DFT results

When europium (Eu) (space group P6₃/mmc, No. 194) is calculated with HSE12s, the density of states within about 0.2 eV of the Fermi level is 1.221 states/eV per atom, the spin polarisation near the Fermi level is 39.57 %, the shear modulus (Hill average) is 5.41 GPa, the Young's modulus (Hill average) is 14.01 GPa, the elastic constant C11 is 20.52 GPa and the elastic constant C12 is 12.08 GPa. In the lab, Eu (bcc, Im-3m) shows a shear modulus of 7.8 GPa (300 K) and a Young's modulus of 18.2 GPa. When Lu2ZnNi2 (space group Immm) (-4.5% uniaxial strain along [100]) is calculated with PBEsol, the density of states within about 0.2 eV of the Fermi level is 0.740 states/eV per atom, the energy relative to the unstrained cell is 12.19 meV/atom and the uniaxial stress, positive in tension is -4.478 GPa. When IrCuN₄ (space group Cmmm, No. 65) is calculated with PBEsol+SOC, the density of states within about 0.2 eV of the Fermi level is 0.674 states/eV per atom. When NbRh (space group P2/m) is calculated with BEEF-vdW, the density of states within about 0.2 eV of the Fermi level is 1.020 states/eV per atom. When Ag₂NiAu (space group P4/mmm, No. 123) (under 4.5 GPa pressure) is calculated with HISS+SOC (remark: doubtful: the average over energy may be far from the value at the Fermi level itself, and can even change the other way), the density of states within about 0.2 eV of the Fermi level is 0.288 states/eV per atom. We ran vdW-DF-C09 on Ta2TiSiC4 (space group P3m1) (-2% biaxial strain in the (10-10) plane) and found that its density of states within about 0.2 eV of the Fermi level is 0.412 states/eV per atom. When β-WB (space group Cmcm) is calculated with HISS+SOC, the density of states within about 0.2 eV of the Fermi level is 0.314 states/eV per atom and the mean Fermi velocity is 7.748 10⁵ m/s. We ran LAK on BiVO3 (space group R3c) and found that its density of states within about 0.2 eV of the Fermi level is 0.547 states/eV per atom, its spin polarisation near the Fermi level is 100 % and its largest spin moment on one atom is 1.866 μB. When Ni₃S (space group C2/m, No. 12) (under 10 GPa pressure) is calculated with optB88-vdW, the density of states within about 0.2 eV of the Fermi level is 0.891 states/eV per atom. We ran AM05 on Sc₄RuCo (space group I422, No. 97) (under 8 GPa pressure) and found that its density of states within about 0.2 eV of the Fermi level is 1.014 states/eV per atom. When BaAgPb6 (space group P4/mmm) (on the lattice of BaAgIn6) is calculated with r2SCAN (remark: doubtful), the density of states within about 0.2 eV of the Fermi level is 0.342 states/eV per atom. When TiNi₂Pt (space group P4/mmm, No. 123) is calculated with rSCAN (remark: doubtful: the average over energy may be far from the value at the Fermi level itself, and can even change the other way), the density of states within about 0.2 eV of the Fermi level is 0.313 states/eV per atom. We ran r2SCAN on V₃Pd₂Pt (space group P4/mmm, No. 123) (under uniaxial strain of +2.4% in the [110] direction) and found that its density of states within about 0.2 eV of the Fermi level is 0.818 states/eV per atom, its energy relative to the unstrained cell is 4.190 meV/atom and its uniaxial stress, positive in tension is 4.027 GPa. We ran PBEsol on Pd₄Si (space group P4/nmm, No. 129) (+2.4% [100]/[001] shear strain) and found that its density of states within about 0.2 eV of the Fermi level is 0.393 states/eV per atom, its energy relative to the unstrained cell is 1.542 meV/atom and its shear stress is 1.376 GPa. We ran WC on RbSbV₂O₆ (space group I-42m, No. 121) (under 3 GPa pressure) and found that its density of states within about 0.2 eV of the Fermi level is 0.394 states/eV per atom, its spin polarisation near the Fermi level is 73.94 % and its largest spin moment on one atom is 0.975 μB. We ran SCAN+rVV10 on Pd₇Al (space group I4/mmm, No. 139) (-1.6% biaxial strain parallel to (001)) and found that its density of states within about 0.2 eV of the Fermi level is 1.019 states/eV per atom. We ran r2SCAN on lithium rhodate(IV) (Li₂RhO₃) (space group Immm, No. 71) and found that its density of states within about 0.2 eV of the Fermi level is 0.490 states/eV per atom. When tetragonal TaRu (-1% biaxial strain parallel to (100)) is calculated with r2SCAN, the density of states within about 0.2 eV of the Fermi level is 0.930 states/eV per atom, the mean Fermi velocity is 5.043 10⁵ m/s, the energy relative to the unstrained cell is 4.098 meV/atom and the mean in-plane stress, positive in tension is -4.005 GPa. When Mn3P (space group Cmcm) (-0.8% uniaxial strain along [010]) is calculated with PBEsol, the density of states within about 0.2 eV of the Fermi level is 0.890 states/eV per atom, the spin polarisation near the Fermi level is -20.52 %, the largest spin moment on one atom is 1.748 μB, the energy relative to the unstrained cell is 0.743 meV/atom and the uniaxial stress, positive in tension is -2.508 GPa. We ran r2SCAN on B20 chromium monogermanide (under uniaxial strain of +1.5% in the [111] direction) and found that its density of states within about 0.2 eV of the Fermi level is 0.515 states/eV per atom, its spin polarisation near the Fermi level is -48.77 % and its largest spin moment on one atom is 2.152 μB. We ran AM05 on Ti₄AlC₂O (space group P-6m2, No. 187) (same cell size and shape as Ti₄GaC₂O) and found that its density of states within about 0.2 eV of the Fermi level is 0.370 states/eV per atom. When NiPt (space group Pmma, No. 51) (under 3 GPa pressure) is calculated with MS1, the density of states within about 0.2 eV of the Fermi level is 0.632 states/eV per atom, the mean Fermi velocity is 4.045 10⁵ m/s, the spin polarisation near the Fermi level is -34.51 % and the largest spin moment on one atom is 1.128 μB. In the lab, Ni0.5Pt0.5 (alloy, Fm-3m) at ambient pressure shows an ordered moment of 0.28 μB (for Ni, magnetic diffuse neutron scattering). We ran r2SCAN on Fe₂CrCSn (space group P4/mmm, No. 123) (-2% biaxial strain parallel to (001)) and found that its density of states within about 0.2 eV of the Fermi level is 0.627 states/eV per atom, its spin polarisation near the Fermi level is -28.88 % and its largest spin moment on one atom is 2.150 μB. We ran v2-sregTM on CrFePt₆ (space group P4/mmm, No. 123) (-1.6% biaxial strain parallel to (110)) and found that its density of states within about 0.2 eV of the Fermi level is 1.044 states/eV per atom, its spin polarisation near the Fermi level is 27.82 % and its largest spin moment on one atom is 3.338 μB.